Formula; Space group; Case; Theory; Remark; Result; expt.
YZn2Ga; -; thin film exposing the (10-10) face, about 7 Å thick (on the ordered crystal's own axes), with Gd for the outermost Y; GGA-PBEsol; -; net magnetic moment 0.9 μB per atom; -
Ru5PdGa6; Immm; -; r²SCAN; -; volume 14 Å³ per atom; -
chalcopyrite AgInS2; I-42d; Pb substituting for In, 1 in 8; GGA-PBEsol; -; substitution energy 1.3 eV; -
Ba2TiSnO6; Amm2; -; r²SCAN; -; "lattice constant a 8.069 Å; lattice constant b 5.797 Å; lattice constant c 5.824 Å"; -
K2NiPbN6O12; Fm-3; neutral V(N) defect, 44-atom cell, from the pure elements; HSE; doubtful: it includes the strain energy of another functional's geometry; formation energy 1.2 eV; -
Fr2KFeF6; Fm-3m; Ag(K) defect, 1 in 4; HSE; -; "theoretical widest gap near the Fermi level 4.095 eV; theoretical gap between filled and empty levels 4.095 eV; net spin moment of the cell 20 μB; largest spin moment on one atom 4.347 μB"; -
SrMg2Rh(0 0 1) slab; Cmcm; 16.0 Å film; GGA-PBEsol; -; work function 3.3 eV; -
CaBi(10-10) slab; P63/mmc; 16.8 Å film; r²SCAN; -; surface energy 0.5 J/m²; -
CsScHgF6; P312; O(F) defect, 16.7% O; DD-r2SCANH; -; "theoretical widest gap near the Fermi level 7.487 eV; theoretical gap between filled and empty levels 7.487 eV; net spin moment of the cell 1 μB; largest spin moment on one atom 0.915 μB"; -
La2Cu2P3; P-1; Sb(P) defect (8-fold site), 1 in 12; HSE; -; density of states within about 0.4 eV of the Fermi level 0.051 states/eV per atom; -
copper(II) metasilicate; Pmma; Ag(Cu) defect, 1 in 8; HSE; "not the ground state; doubtful: it includes the strain energy of another functional's geometry"; substitution energy 2.4 eV; -
RbKS(0 1 0) slab; Pnma; 9.9 Å film; N12-SX; -; ionization potential 3.4 eV; -
FeCo4Ga5; P4/mmm; (110) surface, 8.0 Å film; r²SCAN; doubtful; work function 4.7 eV; -
silicon(IV) oxide; I41/amd; N(O) defect (site 1 of 3), 3.12% N; DD-PBE0; -; "theoretical gap between filled and empty levels 6.994 eV; net spin moment of the cell 1 μB; largest spin moment on one atom 0.635 μB"; -
Mg3YZn3; P63/m; (0001) surface, 11.4 Å film; r²SCAN; -; density of states within about 0.2 eV of the Fermi level 0.552 states/eV per atom; -
Ni6Ge2Si(10-10) slab; P-62m; 16.7 Å film; HSE12s; -; theoretical band gap 0.0 eV; -
MgTaRh2; P4/mmm; (110) surface, 10.7 Å film; HSEsol+SOC; -; work function 4.6 eV; -
Ta2WB6; R-3m; -; MS-PBEl; -; formation energy -0.4 eV per atom; -
HfV2P; Cmcm; neutral B(i) defect, 24-atom cell; DFT-LDA; -; density of states within about 0.4 eV of the Fermi level 0.577 states/eV per atom; -
TaWMoP3; Pmm2; neutral V(Ta) defect (site 2 of 2), 48-atom cell, from the pure elements; r²SCAN; -; formation energy 3.3 eV; -
PtAu3(11-20) slab; P-6m2; 4.2 Å film; EAM (force field); -; surface energy 0.7 J/m²; -
AgIn4; I4/mmm; neutral V(Ag) defect, 25-atom cell; r²SCAN; -; "mean outward shift of the defect site's first shell of neighbours -0.064 Å; largest shift of a host atom 0.164 Å"; -
Bi6Sb4SeS; C2/m; -; HSE; -; density of states within about 0.4 eV of the Fermi level 0.417 states/eV per atom; -
Tl2HSBr; P21/m; -; r²SCAN; -; formation energy -0.6 eV per atom; -
ceria (ceric oxide); -; Ge(O) defect, 6.25% Ge; EV93; -; "theoretical widest gap near the Fermi level 1.527 eV; theoretical gap between filled and empty levels 0.184 eV"; undoped CeO2 (fluorite, Fm-3m): band gap = 3.2 eV (single crystal, UV-visible absorption)
MgYAg6; C2/m; neutral V(Ag) defect (next to 8 Ag, 3 Mg and 1 Y), 32-atom cell; r²SCAN; -; "mean outward shift of the defect site's first shell of neighbours -0.020 Å; largest shift of a host atom 0.232 Å"; -
Sb3GaSe6; Cmc21; As(Se) defect (site 1 of 4), 1 in 24; LMBJ; -; "theoretical widest gap near the Fermi level 0.940 eV; theoretical gap between filled and empty levels 0.000 eV"; -
Mg2NiO3; P-3m1; -; HSE; -; volume 9 Å³ per atom; -
LaPt4CuGa2; R-3m; -; r2SCAN+SOC; -; density of states within about 0.4 eV of the Fermi level 0.402 states/eV per atom; -
CdHg2Zn2Se5(0 1 0) slab; Imm2; 8.3 Å film; HISS; -; electron affinity 4.2 eV; -
NaMg2InSe4(1 0 0) slab; I-42m; 6.2 Å film; PBEsol+D3; -; ionization potential 5.2 eV; -
SrBi2HfO6; R3; neutral Li(i) defect, 30-atom cell, from the pure elements; r²SCAN; -; formation energy 0.0 eV; -